Computed values

* Ba$_{4}$As$_{2}$HBr in No. 166: rev-vdW-DF2 calculated direct gap E$_{g}$,dir 1.160 eV
* BaMoSe$_{4}$ in No. 88: HSE06@PBE calculated direct gap E$_{g}$,dir 1.482 eV
* Ba$_{2}$Mg$_{2}$As$_{2}$O in No. 139: HSE calculated direct gap E$_{g}$,dir 1.022 eV, direction-averaged hole mass m$_{h}$ (harmonic mean) 0.468 m_e, Voigt–Reuss–Hill shear modulus 32.64 GPa, Young's modulus (Voigt–Reuss–Hill average) 78.40 GPa, elastic tensor component C$_{11}$ 98.08 GPa, elastic tensor component C$_{12}$ 44.67 GPa
* zinc blende cadmium telluride, -2% (111) biaxial strain: r²SCAN calculated direct gap E$_{g}$,dir 1.146 eV [experiment: unstrained CdTe (F-43m): band gap = 1.44 eV (298 K)]
* Cs$_{2}$Ag$_{2}$Cd$_{2}$Te$_{3}$Se in No. 5: r²SCAN calculated direct gap E$_{g}$,dir 1.319 eV
* NaNbS2 in P-6m2: HSE03 calculated direct gap E$_{g}$,dir 1.677 eV
* In$_{4}$P$_{3}$Bi in No. 215: TASK calculated direct gap E$_{g}$,dir 0.470 eV
* magnesium germanium nitride in No. 156, -3% [0001] uniaxial strain: GGA-PBEsol calculated direct gap E$_{g}$,dir 0.248 eV [experiment: MgGeN2 (Pna21): band gap = 4.28 eV (film, optical transmittance)]
* wurtzite aluminum antimonide, +1.5% (0001) biaxial strain: HSE calculated direct gap E$_{g}$,dir 1.379 eV [experiment: unstrained AlSb (F-43m): smallest direct gap = 2.3 eV]
* LaSc$_{5}$N$_{6}$ in No. 164: HSE calculated direct gap E$_{g}$,dir 1.317 eV
* InGa$_{5}$As$_{3}$Sb$_{3}$ in No. 156, +2.4% (0001) biaxial strain: HSE calculated direct gap E$_{g}$,dir 0.191 eV, strain energy per atom 12.40 meV/atom, average in-plane stress (σ$_{xx}$ + σ$_{yy}$)/2 (tensile > 0) 2.981 GPa
* Al$_{2}$B$_{2}$P$_{3}$As in No. 156: r²SCAN calculated direct gap E$_{g}$,dir 0.589 eV